First-principles data

When trigonal Cs2SrMnBr6 (10-10) (P-3m1) (13.3 Å film) is calculated with SOGGA, the largest spin moment on one atom is 4.415 μB.
When an isolated sheet of rhombohedral TiSe2 (R-3m) (3 layers) is calculated with DFT-r2SCAN, the theoretical band gap is 0.00 eV. In experiments on TiSe2 (normal phase, 2 trilayers, P-3m1), the band gap is 0.05 eV (few layers, film, 2 layers, 300 K, ARPES lineshape fitting).
When the (11-20) surface of BaOsCoO6 (P312) (5.1 Å film) is calculated with HSE12, the ionization energy is 7.65 eV.
We ran HISS on tetragonal Ni4Cu3Zn (100) (I4/mmm) (9.9 Å film) and found that its theoretical band gap is 0.00 eV.
We ran DFT-PBEsol on the (111) surface of Nb (Fd-3m) (15.4 Å film) and found that its work function is 4.30 eV. Experiment gives Nb (bcc, Im-3m) a work function of 4.36 eV (single crystal, (111) face).
We ran PBEsol+DMFT on corundum-type V2O3 (R-3c) and found that its largest lasting moment of a d shell in the paramagnet is 1.617 μB, its largest instantaneous moment of a d shell is 2.059 μB and its mass enhancement of the quasiparticles is 4.831.
When the (11-20) surface of HfTi2MoN4 (P-3m1) (7.3 Å film) is calculated with optB88-vdW, the density of states within about 0.2 eV of the Fermi level is 0.497 states/eV per atom.
When Au3In3Sb (R-3) is calculated with MACE-MPA-0 (machine-learned potential), the shear modulus (Hill average) is 6.55 GPa, the Young's modulus (Hill average) is 18.81 GPa, the elastic constant C11 is 65.04 GPa, the elastic constant C12 is 53.19 GPa, the elastic constant C13 is 41.59 GPa and the elastic constant C33 is 51.52 GPa.
We ran DFT (LDA) on orthorhombic TaRhSi (001) (Pnma) (10.9 Å film) and found that its work function is 4.47 eV.
When a Ta atom occupying a Ti lattice site (Ta_{Ti}) (next to 6 Al and 8 Ti) in rhombohedral Ti3Al2 (R-3m) (1 in 21) is calculated with PBEsol+DMFT, the largest lasting moment of a d shell in the paramagnet is 0.321 μB and the largest instantaneous moment of a d shell is 1.680 μB.
We ran DFT-r2SCAN on ScNbSi (P4/nmm) (remark: doubtful: the average over energy may be far from the value at the Fermi level itself, and can even change the other way) and found that its density of states within about 0.4 eV of the Fermi level is 0.739 states/eV per atom.
When orthorhombic AgCo2NiF8 (100) (Cmmm) (9.9 Å film) is calculated with DFT-PBEsol (remark: not the ground state), the surface energy is 0.68 J/m2.
We ran r²SCAN+rVV10 on the (100) surface of V3Co7 (C2/m) (12.4 Å film) (remark: doubtful) and found that its net magnetic moment is 0.33 μB/atom.
When trigonal MnNiSe2 (10-10) (P-3m1) (12.6 Å film) is calculated with r²SCAN+rVV10 (remark: doubtful: it includes the strain energy of another functional's geometry), the surface energy is 0.73 J/m2.
When tetragonal Ba3Lu2O6 (101) (I4/mmm) (8.4 Å film) is calculated with WC, the electron affinity is 0.87 eV.
We ran WC on a neutral O vacancy defect (v_{O}) (next to 1 Ti) in monoclinic BaTiO3 (Pm) (30-atom cell, from the pure elements) (remark: doubtful: it includes the strain energy of another functional's geometry) and found that its formation energy is 5.46 eV.